PET-MAD-S 1.6 (machine-learned potential) run on BaAg2ZnSn (Imm2) finished: energy of formation = -0.31 eV/atom
HSE run on Li7In (P-1) finished: volume = 19.2 Å³/atom
MACE-MPA-0 (machine-learned potential) run on WN (P63mc), started as wurtzite finished: volume = 12.0 Å³/atom; vs lab value: WN (P-6m2): volume 10.23 Å³/atom (diffraction)
GGA-PBEsol run on Sc4Au3Cu (P4/mmm), +1.5% (001) biaxial strain finished: volume = 18.6 Å³/atom
rVV10 run on Mg4Te2I3Br (Cm) finished: lowest optical phonon at the zone centre (negative if imaginary) = 45.67 cm⁻¹
r²SCAN run on C5FeSe5 (C2/c), -1% (100) biaxial strain finished: mean electron mass = 3.00 m_e
GGA-PBEsol run on TiNiAl6 (C2) finished: energy of formation = -0.30 eV/atom
r²SCAN run on Co3Pd2Ni3 (P3m1) finished: net moment = 1.05 μB/atom
GGA-PBEsol run on PtCo5 (P-62m) finished: density = 12.07 g/cm³, mean distance to the nearest neighbour = 2.488 Å, lattice constant a = 4.385 Å, lattice constant c = 4.046 Å, mean distance from the Pt site to its 12 nearest neighbours = 2.531 Å
r²SCAN run on SrCoGaO6 (P-31c) finished: volume = 13.0 Å³/atom
HSE run on Zr5Mo2 (I4/mmm) finished: density of states within about 0.2 eV of the Fermi level = 0.912 states/eV per atom
LDA run on UAgP2 (I4/mmm) finished: density of states within about 0.2 eV of the Fermi level = 1.556 states/eV per atom, spin polarisation near the Fermi level = 42.96 %, largest spin moment on one atom = 0.892 μB
PET-OMAD-S (machine-learned potential) run on YZrPt2 (P4/mmm) finished: bulk modulus = 127 GPa
HSE run on PbZrTi2O7 (P21/m) finished: density = 5.905 g/cm³, mean distance to the nearest neighbour = 1.948 Å, lattice constant a = 6.772 Å, lattice constant b = 3.849 Å, lattice constant c = 11.08 Å, β of the conventional cell = 99.66 °
mBEEF run on GaS (R-3m) finished: hole mass (harmonic mean over directions) = 0.578 m_e
PBEsol+SOC run on LiUFe4As4 (Cmmm) (remark: doubtful) finished: density of states within about 0.2 eV of the Fermi level = 1.088 states/eV per atom, largest spin moment on one atom = 0.008 μB